* rhombohedral Cr1 O2 Pd1 [#166]: DFT (LDA) elastic stiffness constant C$_{33}$ 629 GPa, elastic stiffness constant C$_{44}$ 60.4 GPa, elastic stiffness constant C$_{66}$ 45.3 GPa
* orthorhombic Mo1 Pt1 [#51]: DFT-HSE06 lattice parameter a 4.448 Å, cell length b 2.704 Å, c 4.959 Å; vs observed: a = 4.475, b = 2.729, c = 4.914 Å (on the paper's own axes)
* defect chalcopyrite HgIn$_2$Se$_4$: DFT-HSE06 computed smallest valence-to-conduction band separation at the same k-point 1.49 eV; vs observed: band gap 1.58 eV (experimental column of Table 2)
* orthorhombic Ag1 Cd2 Ga1 S4 [#31]: MS2 E$_f$ -0.57 eV per atom
* rock-salt EuTe [Fm-3m]: BEEF-vdW E$_f$ -1.70 eV per atom; vs observed: formation enthalpy -389.9 kJ/mol
* zinc-blende GaN [F-43m]: DFT-r2SCAN E$_f$ -0.65 eV per atom; vs observed: GaN (P63mc): formation enthalpy -37.7 kcal/mol (standard heat of formation extracted from N2 equilibrium pressure curve, equilibrium N2 pressure)
* wolframite-type MnMoO$_4$: HSE06+D3 (remark: D3 may have made this false) lattice parameter a 4.766 Å, cell length b 5.712 Å, c 4.905 Å, β angle 90.60 °
* orthorhombic B3 Cs1 Ge1 O7 [#33]: rev-vdW-DF2 E$_f$ -2.34 eV per atom
* orthorhombic Cs2 Sb1 [#62]: r2SCAN+D4 lattice parameter a 16.286 Å, cell length b 6.418 Å, c 11.191 Å; vs observed: a = 15.985, b = 6.319, c = 10.995 Å (diffraction, on the paper's own axes)
* chalcopyrite MnGeAs$_2$: RPBE volume per atom 24.5 A^3/atom
* B33 ZrNi [Cmcm]: B3LYP E$_f$ -0.54 eV per atom; vs observed: formation enthalpy -101 kJ/mol (298 K, direct synthesis calorimetry)
* palladosilicide (Pd$_2$Si): B3LYP magnetization M 0.00 μ_B/atom
* wurtzite ZnO [#186]: vdW-DF2 longitudinal wave velocity v$_l$ 5.77 km/s, shear sound velocity 2.88 km/s, Debye temperature 407 K; vs observed: longitudinal speed of sound 6.4 km/s (hexagonal, point group 6mm, single crystal, extensional mode), transverse speed of sound 2945 m/s (single crystal, thickness shear mode), Debye temperature 414 K (calorimetric, T→0 limit from published cryogenic heat capacities)
* orthorhombic Ca1 O3 Pt1 [#63]: SCAN E$_f$ -1.88 eV per atom
* perovskite NdScO$_3$: DFT (LDA) elastic stiffness constant C$_{33}$ 303 GPa, elastic stiffness constant C$_{44}$ 90.4 GPa, elastic stiffness constant C$_{66}$ 108 GPa
* Ni4B3 [Pnma]: DFT (LDA) E$_f$ -0.35 eV per atom; vs observed: formation enthalpy -179.1 kJ/mol (orthorhombic, 298 K)